PBEsol predicts that PdSSe (Pca21) has a lowest optical phonon frequency at Γ (imaginary shown as negative) of 31.45 cm⁻¹.
GFN1-xTB (tight binding) predicts that the neutral lithium interstitial (Li_i) in NbS2Se2W (P3m1) (24-atom cell) has a density of states within about 0.4 eV of the Fermi energy of 0.416 states/eV per atom.
PBEsol+D3(BJ) gives the (100) surface of MgCdSe2 (Pmn21) (8.5 Å film) (remark: doubtful: it includes the strain energy of another functional's geometry) a surface energy γ of 0.67 J m⁻².
PET-OMat-S (machine-learned potential) gives the indium aluminum arsenide InAl2As3 (I-4m2) a mean atomic volume of 25.4 Å3/atom.
PET-OMat-S (machine-learned potential) predicts that CuGe3PdSi (R3m) (remark: doubtful: the cell and its end members may not have kept one structure) has a formation energy referenced to the R-3m phases of PdCuSi4 and PdCuGe4 of 18.78 meV atom⁻¹.
HSE06 gives the (010) surface of YScInN3 (Imm2) (4.7 Å film) a calculated smallest direct gap of 2.495 eV.
PBEsol gives Sb substituting for Ti in TiO2 (Imma) (under +3% of biaxial strain in the (100) plane, 1 in 10) a lattice parameter a of 3.728 Å, a cell length b of 3.886 Å, a cell parameter along the c axis of 9.839 Å, an average bond length at the dopant site (6 nearest neighbors) of 1.995 Å and a relative change in volume per atom of 1.458 %.
LDA gives Hg4S3Te (P-43m) a highest phonon frequency at q = 0 for the cell used in the calculation of 259.8 cm⁻¹ and a formation energy referenced to the F-43m phases of HgTe and HgS of 23.85 meV atom⁻¹.
PBEsol gives the (010) facet of hafnium zirconium oxide HfZrO4 (Cmmm) (10.4 Å film) an electron affinity (EA) of 3.98 eV.
PBE gives Ru2CoNiAl2 (P2/m) a total magnetic moment per atom of 0.15 μB per atom.
PBE gives a neutral lanthanum vacancy defect (Vac_La) in rock-salt AsLa (Fm-3m) (54-atom cell, As-rich) (remark: doubtful: it includes the strain energy of another functional's geometry) a formation energy of 3.44 eV.
PBE+D3(BJ) gives a bromine-on-sulfur substitution (Br_S) (next to 3 Zr) in zirconium titanium sulfide ZrTiS4 (P-3m1) (1 in 16) a substitution energy of -0.09 eV.
PBEsol predicts that a (11-20)-oriented As2Ga3InSb2 surface (P3m1) (4.3 Å film) (remark: doubtful: it includes the strain energy of another functional's geometry) has a surface energy γ of 0.42 J m⁻².
HSE03 gives an aluminum-on-germanium substitution (Al_Ge) (site 2 of 2) in a sheet of AsGeSe (1 in 8) a calculated maximum gap around the Fermi energy of 2.191 eV, a calculated E_LUMO − E_HOMO of 0.107 eV, a net spin magnetisation per cell of 1 μB and a maximum site-projected spin moment of 0.077 μB.
PBE predicts that CSi4Sn3 (Pm) has a theoretical density of 4.257 g/cc, an average nearest-neighbor distance of 2.238 Å and a C–neighbour distance averaged over the 4 closest atoms of 2.121 Å.
PET-MAD-S 1.6 (machine-learned potential) gives an iodine-on-selenium substitution (I_Se) in PdSeTe (P3m1) (1 in 9) a substitution energy of 0.30 eV.
LAK predicts that a neutral carbon vacancy defect (Vac_C) in hafnium tungsten carbide HfWC (P3m1) (27-atom cell, from the pure elements) (remark: doubtful: it includes the strain energy of another functional's geometry) has a formation energy of 2.75 eV.
revPBE gives the tantalum tungsten carbide Ta3W2C5 (Immm) a density of states within about 0.4 eV of the Fermi energy of 0.400 states/eV per atom.
revPBE gives a nanosheet of indium gallium aluminum telluride In2GaAl3Te6 (remark: doubtful) an ionization energy of 5.05 eV.
PET-OMat-S (machine-learned potential) gives rutile SnO2 (P42/mnm) a mean atomic volume of 12.6 Å3/atom. In experiments on SnO2 (P42/mnm), the volume is 11.92 Å³/atom (diffraction).
PBEsol predicts that the (010) surface of Bi4PO4Cl (C2/m) (7.7 Å film) has an average nearest-neighbor distance of 2.272 Å, a geometric slab thickness excluding atomic radii of 6.000 Å and a shortest nearest-neighbor distance of 2.068 Å.
PBE predicts that a (010)-oriented MnP-type GePd surface (Pnma) (3.5 Å film) (remark: doubtful: it includes the strain energy of another functional's geometry) has a surface energy γ of 0.85 J m⁻².
LDA gives the (11-20) facet of sodium bismuth telluride NaBiTe2 (R3m) (5.2 Å film) an electron affinity (EA) of 4.54 eV.
LDA predicts that the (11-20) facet of aluminum gallium arsenide AlGa2As3 (P3m1) (4.0 Å film) has an ionization energy of 5.44 eV.
revTPSS predicts that neutral antisite molybdenum on the tungsten sublattice (Mo_W) in tungsten molybdenum nitride WMo3N4 (P-3m1) (32-atom cell) has a density of states within about 0.4 eV of the Fermi energy of 0.403 states/eV per atom.
PBEsol predicts that the Ag-Ni-Sn compound Ag2Ni3Sn2 (C2/m) has a mean atomic volume of 16.7 Å3/atom.
PBEsol predicts that a neutral beryllium vacancy defect (Vac_Be) in beryllium selenide BeSe (P63mc) (under -3% of biaxial strain in the (0001) plane, 36-atom cell) has an average nearest-neighbor outward relaxation at the defect site of -0.065 Å and a maximum displacement of a host atom from its unrelaxed position of 0.110 Å.
PBE gives a (110)-oriented B2 CoFe surface (Pm-3m) (16.1 Å film) a surface energy γ of 2.29 J m⁻².
PBEsol predicts that a tin-on-gallium substitution (Sn_Ga) in AlGaNP (Pmm2) (1 in 8) has a density of states within about 0.4 eV of the Fermi energy of 0.072 states/eV per atom.
r²SCAN+D3(BJ) predicts that a bismuth-on-hafnium substitution (Bi_Hf) (site 3 of 3) in hafnium titanium nitride HfTiN2 (C2) (16.7% Bi) has a density of states within about 0.4 eV of the Fermi energy of 0.406 states/eV per atom.
PBEsol gives a bismuth-on-tellurium substitution (Bi_Te) in magnesium telluride MgTe (Cmc21) (under +1.5% of biaxial strain in the (10-10) plane, 1 in 16) (remark: doubtful: it includes the strain energy of another functional's geometry) a substitution energy of 2.51 eV.
PBEsol predicts that a neutral Ag vacancy in BaAgAs (P63/mmc) (24-atom cell, from the pure elements) has a formation energy of 0.64 eV.